According to RPA, K2WO4 (space group C2/m) (on the r2SCAN structure) has a ΔE<sub>f</sub> of -2.32 eV/atom. In experiments on it, the formation enthalpy is -1582 kJ/mol (298.15 K, assessed thermochemical value). At the vdW-DF2 level, NaCl-type TbN shows a ΔE<sub>f</sub> of -1.75 eV/atom. Experiment gives TbN (Fm-3m) a formation enthalpy of -350 kJ/mol (powder, 298 K, oxide melt solution calorimetry). At the revPBE level, L10 TiAl shows a ΔE<sub>f</sub> of -0.40 eV/atom. Experiment gives it a formation enthalpy of -72.7 kJ/mol, or -0.377 eV per atom. At the rVV10 level, Na2In2GeSe6 (space group Cc) shows a ΔE<sub>f</sub> of -0.65 eV/atom. According to PBE0, GdAgGe (space group P-62m) has a ΔE<sub>f</sub> of -0.70 eV/atom. At the r2SCAN level, Sc2Co (space group I4/mcm) shows a ΔE<sub>f</sub> of -0.13 eV/atom. Measurements on it find a formation enthalpy of -80.2 kJ/mol (give or take 0.02, by direct synthesis calorimetry). According to vdW-DF3-opt2, ThCr2Si2-type LaPd<sub>2</sub>As<sub>2</sub> has a ΔE<sub>f</sub> of -0.91 eV/atom. At the vdW-DF-cx level, Zr<sub>2</sub>InC MAX phase shows a ΔE<sub>f</sub> of -0.80 eV/atom. According to r2SCANh, C14 HfAl<sub>2</sub> (space group No. 194) has a ΔE<sub>f</sub> of -0.53 eV/atom. At the PBEsol level, CdCl2-type NiCl<sub>2</sub> shows a ΔE<sub>f</sub> of -0.67 eV/atom. As measured, it has a formation enthalpy of -75.5 kcal/mol (298 K). According to rVV10, wurtzite CdS has a ΔE<sub>f</sub> of -0.66 eV/atom. Experimentally, it has a formation enthalpy of -34.5 kcal/mol (α, wurtzite, 298 K). According to optB88-vdW, szomolnokite (FeSO4·H2O) (space group C2/c) has a ΔE<sub>f</sub> of -1.25 eV/atom. Experimentally, FeSO4·H2O (C2/c) has a formation enthalpy of -297.3 kcal/mol for FeSO4(H2O), or -1.432 eV/atom (szomolnokite).